Calculated properties

[r²SCAN+rVV10] KLaRu2O6 (Amm2), +3% biaxial strain in the (001) plane: cell volume per atom = 12 Å3/atom
[PET-OMat-S (machine-learned potential)] MnFePd3Ni3 (Pmm2, orthorhombic): cell volume per atom = 13 Å3/atom
[SevenNet-l3i5 (machine-learned potential)] K2Ge2CS (P3m1, trigonal): cell volume per atom = 21 Å3/atom
[GGA-PBEsol] chalcopyrite CuGaSe2 (I-42d), at 2 GPa: cell volume per atom = 21 Å3/atom [observed: CuGaSe2 (I-42d) at ambient pressure: volume = 21.76 Å³/atom (293 K, diffraction)]